Calculated properties

r2SCAN meta-GGA run on cubic double perovskite Ba2CaMoO6 finished: net magnetization = 0.00 Bohr magnetons per atom
HSE06 hybrid DFT run on Al1 O4 Sc1 Zn1 (P2/m) finished: calculated smallest direct gap = 5.22 eV
r2SCAN+rVV10 run on Au15 Gd1 Se16 (P2/m) (remark: the magnetic order is undecided) finished: net magnetization = 0.22 Bohr magnetons per atom
r2SCAN meta-GGA run on Co1 Ta1 Te2 (P2_1/c) finished: atomic volume = 24.0 Å^3/atom [experimental value: volume 22.21 Å³/atom (298 K, diffraction)]
r2SCAN+rVV10 run on Na3 S2 Se1 (P-62m), (10-12) facet finished: E_surf = 0.44 J/m^2
r2SCAN+D4 run on beta-vanadia (P2_1/m) finished: modulus of rigidity = 44 GPa, Young's modulus (Y) = 106 GPa
r2SCAN meta-GGA run on Ge1 Sc6 Se5 (C2/m) finished: modulus of rigidity = 51 GPa, Young's modulus (Y) = 126 GPa
r2SCAN+rVV10 run on Bi2 Ca6 S9 (P-3m1) finished: density = 3.86 g cm⁻³, energy above the convex hull of competing phases = 16 meV atom⁻¹, E_coh = 4.58 eV/atom